DFT results

## hexagonal ordered Mo0.5W0.5S2 (P-6m2, No. 187), -0.5% biaxial strain in the (0001) plane
LDA results
calculated smallest direct gap: 1.605 eV
experiment: unstrained Mo0.5W0.5S2 (alloy, 2H, P63/mmc): smallest direct gap = 1.94 eV (80 K, reflectance spectroscopy)

## monoclinic ordered Ge1.5Si1.5N4 (Pm, No. 6), +0.5% uniaxial strain along [100]
PBE results
calculated smallest direct gap: 3.140 eV

## InGaO3 (R3c), +3% biaxial strain in the (11-20) plane
HSE06@PBE results
calculated smallest direct gap: 2.655 eV
experiment: unstrained InGaO3 (β-Ga2O3 type, C2/m): band gap = 3.3 eV (approximate)

## orthorhombic ZrGe3O8 (Pmmm, No. 47)
PBEsol results
calculated smallest direct gap: 1.130 eV

## chalcopyrite silver indium sulfide (I-42d, No. 122), -3% biaxial strain in the (110) plane
HSE06@PBE results
calculated smallest direct gap: 1.436 eV
experiment: unstrained AgInS2 (chalcopyrite, I-42d): band gap = 1.87 eV (direct)

## orthorhombic CsCu2Cl3 (Cmcm, No. 63)
PBEsol results
calculated smallest direct gap: 1.954 eV
experiment: CsCu2Cl3 (Cmcm): optical gap = 4.33 eV (film, 90 K, optical absorption)

## tetragonal Sr2PbZrO6 (P4/mmm, No. 123), at 1.5 GPa
PBEsol results
calculated smallest direct gap: 1.360 eV

## trigonal LaBiAl2O6 (P-3m1, No. 164)
GW (G0W0@PBE) results
calculated smallest direct gap: 3.702 eV